We ran an estimate of Ce³⁺'s light (r²SCAN+U ΔSCF and a learned potential's force constants) on CaMgW2O8 (P-4n2) and found that its Ce(III) luminescence Stokes shift (est.) is 0.51 eV and its est. emission FWHM per band (Ce³⁺ doublet, 300 K) is 300 meV.
We ran r²SCAN+rVV10 on Mg4HfTe6 (P-31m) and found that its crystallographic density D_x is 5.73 g/cm3, its E_compound − E_competing phases is 75 meV atom⁻¹ and its crystal binding energy relative to isolated atoms is 3.57 eV per atom.